Simulation summary

Li₃NbTe₄ (P-43m) / r²SCAN / volume 36.5 Å^3/atom
K₂O₈RbSmV₂ (P-3m1) / r2SCAN+rVV10 / volume 16.8 Å^3/atom
Ni₃P₄Th₂ (P-4m2) / r²SCAN / volume 16.2 Å^3/atom
UFeGa (P-62m) / r²SCAN / volume 17.1 Å^3/atom
CrKSe₂ (Fd-3m) / GGA-PBE / volume 23.5 Å^3/atom
EuBi2O4Br (P4/mmm) / r²SCAN / volume 17.8 Å^3/atom [expt.: volume = 17.46 Å³/atom (diffraction)]
B₁₂Nb₅ (P6/mmm) / GGA-PBE / volume 9.6 Å^3/atom
CuF₅Mn (P-1) / r2SCAN+U / volume 12.7 Å^3/atom
Sr2PtH5 (Cmmm) / r²SCAN / volume 13.7 Å^3/atom
KSn2As2 (P63/mmc) / r²SCAN / volume 31.3 Å^3/atom
CuKS₃Zr (Cmcm) / HSEsol / volume 21.0 Å^3/atom
FeMg₂O₆Os (R3) / r2SCAN+U / volume 10.5 Å^3/atom
F₇Mn₂ (P2₁/m) / r2SCAN+rVV10 / volume 13.0 Å^3/atom
KMnSe2 (C2/c) / GGA-PBE / volume 29.5 Å^3/atom
FeIrRh (P4/mmm) / r²SCAN / volume 13.4 Å^3/atom
CaCuSr (Pnma) / GGA-PBE / volume 32.3 Å^3/atom
PdRb₂Sb₂ (Cmcm), NSP calculation / r2SCAN+rVV10 / volume 36.5 Å^3/atom
AlGaTe₂ (Cm) / r2SCAN+rVV10 / volume 31.0 Å^3/atom
Gd₂O₅Pd₂ (P4₂/m) / r²SCAN / volume 12.8 Å^3/atom
GaIrMgZr (F-43m) / r²SCAN / volume 16.4 Å^3/atom
As₂Ba₂Cr₃O₂ (I4/mmm) / r²SCAN / volume 19.2 Å^3/atom
Ti2MnCo2Sb3 (P3m1) / r²SCAN / volume 18.4 Å^3/atom
CsMgBi (P4/nmm) / r2SCAN+rVV10 / volume 37.5 Å^3/atom
Cu₂GaTe₃ (Cc) / r2SCAN+rVV10 / volume 26.0 Å^3/atom
SrAl2Te4 (I422) / r2SCANh / volume 33.7 Å^3/atom
CaN (R-3m) / r²SCAN / volume 15.6 Å^3/atom
ZrNi2Si3 (I4/mmm) / r²SCAN / volume 13.9 Å^3/atom
O₃TbV (Pnma) / r2SCAN+U / volume 11.3 Å^3/atom
Pb₂Pt (I4/mcm) / r²SCAN / volume 23.8 Å^3/atom
SiTi₆W (Pm-3) / r²SCAN / volume 16.3 Å^3/atom
tetragonal WO3 (P4/ncc) / GGA-PBE / volume 14.2 Å^3/atom [expt.: volume = 13.74 Å³/atom (diffraction)]
CsNi₂Te₂ (I4/mmm) / r²SCAN / volume 26.6 Å^3/atom